Calculated properties

Compound  Space group  System  experiment  Theory  Result
Al4PAs3  Pmm2, No. 25  [001] axis strained uniaxially by -3%  -  r2SCAN meta-GGA  lattice constant a 4.019 Å; lattice constant b 8.040 Å; lattice constant c 5.450 Å; density 3.430 g/cm³; mean distance to the nearest neighbour 2.409 Å; shortest distance from As to its first shell of neighbours 2.441 Å
Hf2N2O  I4/mmm, No. 139  -  -  r2SCAN meta-GGA  lattice constant a 3.991 Å; lattice constant c 10.85 Å; density 7.703 g/cm³; mean distance to the nearest neighbour 2.021 Å; mean distance from O to its 2 nearest neighbours 1.943 Å
SrTa2O6  C2/m  -  -  r2SCAN meta-GGA  lattice constant a 9.983 Å; lattice constant b 3.864 Å; lattice constant c 7.559 Å; density 6.848 g/cm³; mean distance to the nearest neighbour 1.946 Å; β of the conventional cell 114.9 °
Cs2LaBiTe4  P2/m, No. 10  -  -  r2SCAN meta-GGA  lattice constant a 8.157 Å; lattice constant b 4.704 Å; lattice constant c 9.328 Å; density 5.452 g/cm³; mean distance to the nearest neighbour 3.367 Å; β of the conventional cell 106.9 °
germanium(IV) fluoride  I-43m, No. 217  at 3 gigapascals  GeF4 (I-43m) at ambient pressure: a = 5.485 Å (diffraction), density 3.148 g/cm³ (solid)  HSE06+D3  lattice constant a 5.138 Å; density 3.638 g/cm³; mean distance to the nearest neighbour 1.687 Å; shortest distance from Ge to its first shell of neighbours 1.687 Å; longest distance from Ge to its first shell of neighbours 1.687 Å; change in volume -17.38 %
C49 hafnium digermanide  -  [001] axis strained uniaxially by -1%  HfGe2 (Cmcm): a = 3.793 Å (polycrystal, powder X-ray diffraction, on the paper's own axes)  r2SCAN meta-GGA  lattice constant a 3.797 Å; lattice constant b 15.08 Å; lattice constant c 3.716 Å; density 10.11 g/cm³; mean distance to the nearest neighbour 2.661 Å; shortest distance from Ge to its first shell of neighbours 2.574 Å
NbCr2C2  R-3m, No. 166  [1-100] axis strained uniaxially by -0.75%  -  r2SCAN meta-GGA  lattice constant a 2.955 Å; lattice constant c 20.63 Å; density 7.020 g/cm³; mean distance to the nearest neighbour 2.003 Å; shortest distance from Cr to its first shell of neighbours 1.948 Å; longest distance from Cr to its first shell of neighbours 1.951 Å
Cu2InAlS3Se  P1, No. 1  -  -  r2SCAN meta-GGA  lattice constant a 5.474 Å; lattice constant b 5.479 Å; lattice constant c 6.693 Å; density 4.493 g/cm³; mean distance to the nearest neighbour 2.322 Å
Cs3RbCu2P2  Pm  -2.4% biaxial strain in the (100) plane  -  r2SCAN meta-GGA  lattice constant a 6.499 Å; lattice constant b 6.093 Å; lattice constant c 6.836 Å; density 4.403 g/cm³; mean distance to the nearest neighbour 2.895 Å; shortest distance from Rb to its first shell of neighbours 3.512 Å
ScCuTe2  R3m, No. 160  -  -  DFT (PBEsol)  lattice constant a 4.138 Å; lattice constant c 20.65 Å; density 5.918 g/cm³; mean distance to the nearest neighbour 2.606 Å
PbB2ZrO6  R-3  -  -  r2SCAN meta-GGA  lattice constant a 5.080 Å; lattice constant c 16.66 Å; density 5.565 g/cm³; mean distance to the nearest neighbour 1.570 Å; mean distance from O to its nearest neighbour 1.374 Å
cesium magnesium iodide  P63/mmc, No. 194  -  -  HSE06 hybrid DFT  lattice constant a 8.354 Å; lattice constant c 7.069 Å; density 4.181 g/cm³; mean distance to the nearest neighbour 3.171 Å
Pb7Sn3  C2/m  -2% biaxial strain in the (001) plane  -  DFT (PBEsol)  lattice constant a 17.06 Å; lattice constant b 4.846 Å; lattice constant c 7.023 Å; density 10.48 g/cm³; mean distance to the nearest neighbour 3.346 Å; shortest distance from Pb to its first shell of neighbours 3.321 Å
B20 PtAl  P213  -  a = 4.863 Å (FeSi type, powder XRD with LaB6 standard), density 12.8 g/cm³ (X-ray)  r2SCAN meta-GGA  lattice constant a 4.878 Å; density 12.70 g/cm³; mean distance to the nearest neighbour 2.603 Å
MnP-type nickel germanide  -  [010] axis strained uniaxially by +1.5%  NiGe (Pnma): a = 5.4, b = 3.45, c = 5.85 Å (powder, X-ray diffraction, on the paper's own axes)  r2SCAN meta-GGA  lattice constant a 5.250 Å; lattice constant b 3.517 Å; lattice constant c 5.779 Å; density 8.175 g/cm³; mean distance to the nearest neighbour 2.325 Å; shortest distance from Ni to its first shell of neighbours 2.325 Å
copper chromium diselenide  R3m, No. 160  at 5 gigapascals  CuCrSe2 (R3m) at ambient pressure: a = 3.676, c = 19.385 Å (powder X-ray diffraction)  r2SCAN meta-GGA  lattice constant a 3.645 Å; lattice constant c 18.87 Å; density 6.275 g/cm³; mean distance to the nearest neighbour 2.364 Å; shortest distance from Cr to its first shell of neighbours 2.475 Å; longest distance from Cr to its first shell of neighbours 2.708 Å